DFT results

open-framework Si (Si24), under uniaxial strain of -1.6% in the [010] direction; r2SCAN meta-GGA; theoretical smallest direct gap 0.706 eV; vs experimental value: unstrained Si (Cmcm): smallest direct gap = 1.39 eV (powder, optical absorption edge)
strontium palladium oxide SrPdO3 in C2/m; DFT-LDA; theoretical smallest direct gap 1.557 eV
copper titanium telluride Cu4TiTe4 in I-42m, pressure: 4 GPa; r2SCAN meta-GGA; a 5.828 Å; unit-cell parameter c 11.87 Å; calculated density 6.694 g/cm^3; average nearest-neighbor distance 2.534 Å; minimum distance from Cu to its nearest neighbors 2.513 Å; longest Cu–neighbour distance in the first coordination sphere 2.800 Å
O4 Si1 Zn2 in I-42m, under uniaxial strain of -0.5% in the [001] direction; DFT (PBEsol); total energy per atom referenced to zero strain 0.069 meV atom⁻¹; uniaxial stress (+ tensile, − compressive) -0.219 GPa
intermetallic Ir2Cd3 in P-3m1; DFT (PBEsol); near-Fermi-level density of states (DOS, window half-width ≈ 0.2 eV) 0.654 states/eV per atom; arithmetic mean of the Voigt and Reuss shear moduli 32.99 GPa; Hill-averaged Young's modulus 91.44 GPa; elastic constant C11 185.7 GPa; elastic constant C12 135.1 GPa; elastic constant C13 67.87 GPa
intermetallic TaIr3Al2 in P4/mmm; r²SCAN+D3(BJ)-ATM; near-Fermi-level density of states (DOS, window half-width ≈ 0.4 eV) 0.277 states/eV per atom
Br1 F3 Pd1 Rb2 in Amm2; r2SCAN meta-GGA (remark: doubtful); electron band mass 1.56 m_0
Br1 Cl4 Cs2 I1 Te1 in I4mm; DFT-LDA; theoretical energy gap 1.9 eV
intermetallic RbIn4 in I4/mmm; optB88-vdW; near-Fermi-level density of states (DOS, window half-width ≈ 0.2 eV) 0.365 states/eV per atom
lanthanum chromium molybdenum oxide La2CrMoO8 in C2, under uniaxial strain of +1% in the [001] direction; HSE06 hybrid DFT; mean atomic volume 14 Å³ per atom
intermetallic CaZnAl in F-43m; WC; enthalpy of formation -0.1 eV per atom
eta-Ti3N2 in R-3m; DFT (PBEsol); mean atomic volume 11 Å³ per atom
Ag4SrAs2 in R-3m; DFT (PBEsol); mean atomic volume 20 Å³ per atom
F in P21/c; PBEsol0; theoretical smallest direct gap 6.460 eV
Al4 N1 P1 Sb2 in Pm; DFT (PBEsol); enthalpy of formation -0.3 eV per atom
Ge5 Si1 Sn4 in R3m, pressure: 1 GPa; r2SCAN meta-GGA; lowest zone-center optical phonon frequency (negative if imaginary) 31.22 cm^-1
intermetallic CuNi3In4 in Im-3m; r2SCAN meta-GGA; near-Fermi-level density of states (DOS, window half-width ≈ 0.2 eV) 0.344 states/eV per atom
Hf1 S3 Se5 Sn3 in P3m1, +1.5% [11-20] uniaxial strain, lateral dimensions fixed; r²SCAN+D3(BJ) (remark: without LO-TO splitting); maximum zone-center phonon frequency (no LO-TO splitting) 323 cm^-1
As1 Co2 S2 Sb1 in P21, under uniaxial strain of +3% in the [001] direction; r²SCAN+rVV10; theoretical smallest direct gap 0.982 eV
PdTeIBr in P21/m; r²SCAN+D3(BJ); average distance from I to its 2 nearest neighbors 3.093 Å; average distance from Br to its 2 nearest neighbors 2.682 Å
AlN in F-43m, +3.6% shear strain between [001] and [110]; BEEF-vdW; total energy per atom referenced to zero strain 7.925 meV atom⁻¹; shear stress component 6.600 GPa
rhombohedral KNbO3 in R3m, +2% biaxial strain in the (11-20) plane, other dimensions held; HSE06 hybrid DFT; theoretical energy gap 3.9 eV
intermetallic Sr2PtAu in P4/mmm; DFT (PBEsol); orientationally averaged ρλ figure of merit 15.44 10⁻¹⁶ Ω m²; basal-plane ρλ 15.01 10⁻¹⁶ Ω m²; c-axis resistivity–mean free path product 16.38 10⁻¹⁶ Ω m²; isotropic Poisson ratio (VRH) 0.304; longitudinal wave speed cL in a polycrystal 3.001 km s⁻¹; transverse elastic wave velocity in the polycrystal 1.592 km s⁻¹
ilmenite-type MgGeO3; PET-OMat-S+D3(BJ) (machine-learned potential); mean atomic volume 10 Å³ per atom; vs experimental value: volume = 9.67 Å³/atom (diffraction)
cubic BaSnO3; vdW-DF-C09; mean atomic volume 14 Å³ per atom; vs experimental value: volume = 13.87 Å³/atom (diffraction)
C1 Co1 N2 in P63/mmc; SCAN; near-Fermi-level density of states (DOS, window half-width ≈ 0.2 eV) 0.326 states/eV per atom
LiScO2 in I41/amd, on the lattice of LiAlO2; HSE06 hybrid DFT; theoretical energy gap 5.0 eV
intermetallic Sc3ZnAl2 in P4/mmm, (110) plane strained biaxially by +3%; DFT (PBEsol) (remark: without LO-TO splitting); maximum zone-center phonon frequency (no LO-TO splitting) 274 cm^-1
Br3 Cl1 Cu2 in Pm, in the unit cell of Ag2Br3Cl; rVV10; theoretical energy gap 0.0 eV
strontium thorium lithium sulfide Sr2ThLi2S5 in C2/m; SG4; lowest zone-center optical phonon frequency (negative if imaginary) 69.26 cm^-1
intermetallic Na2BaSrBi2 in P-4m2; r2SCAN meta-GGA (remark: without LO-TO splitting); maximum zone-center phonon frequency (no LO-TO splitting) 155 cm^-1
potassium sodium cadmium telluride KNaCdTe2 in I-4m2; DFT (PBEsol) (remark: doubtful); mean clamped-ion dielectric constant 6.715; directionally averaged long-wavelength refractive index 2.591